crystal; space group; system; measured; theory; calculated band gap [eV]
zincblende gallium antimonide; F-43m; -; band gap = 0.8 eV (80 K, optical absorption edge); HSE06@PBE; 0.8
GaAl2PAs2; Imm2; (010) surface, 12.0 Å film; -; HSE06@PBE; 1.8
4H-gallium selenide; -; 2D form, 3 monolayers; GaSe (P63mc): band gap = 2.3 eV (film, 3 layers, 77 K, scanning tunnelling spectroscopy); HSE06@PBE; 2.1
GeSb2SeTe3; R3m; 2D form, 1 layer thick; -; HSE; 0.4
YInGa4Sc2N8; I-4m2; -; -; GGA-PBE; 1.5
aluminum nitride; F-43m; (110) slab, 6.2 Å thin film; bulk AlN (zinc blende, F-43m): band gap = 5.34 eV (indirect); HSE; 3.7
BiInSb4Te9; Cm; -; -; PBEsol+D3(BJ); 0.0
SiGe; Imm2; -; Si0.5Ge0.5 (alloy, amorphous): optical gap = 1.45 eV (film, hydrogenated a-Si,Ge:H, about 50 at.% Ge, glow discharge, Tauc plot); HSE03; 1.0
CaCdSn2O6; R3; -; -; HSEsol; 3.1
Ga2AlP2Sb; -; (11-20)-oriented film, around 8 Å in thickness, indices relative to the ordered structure's axes, outermost Sb exchanged for As; -; HSE06@PBE; 1.6
In3Se2S; Cm; 2D form, 1 layer thick; -; vdW-DF-cx; 1.7
HfZr2SnO8; P-42m; -; -; GW (G0W0@PBE); 5.2
orthorhombic platinum silicide; -; (100) slab, 11.2 Å thin film; bulk PtSi (B31, Pnma): band gap = 0 eV (a metal, no gap); RPBE; 0.0
ordered Ta0.8Nb0.2C; C2/m; (100) slab, 13.7 Å thin film; -; vdW-DF-C09; 0.0
CdI2-type magnesium iodide; -; -; -; HSE06@PBE; 4.5
NiAs-type chromium monotelluride; -; (11-20) slab, 6.1 Å thin film; bulk CrTe (B8_1 (NiAs type), P63/mmc): band gap = 0 eV (metallic, no gap); GGA-PBEsol; 0.0